First-principles data

* SbTeI (antimony telluroiodide) in No. 12: r²SCAN+rVV10 volume 36 Å³/atom [experimental value: volume 34.63 Å³/atom (diffraction)]
* Mo₂ThInN₅ in No. 143: r²SCAN volume 13 Å³/atom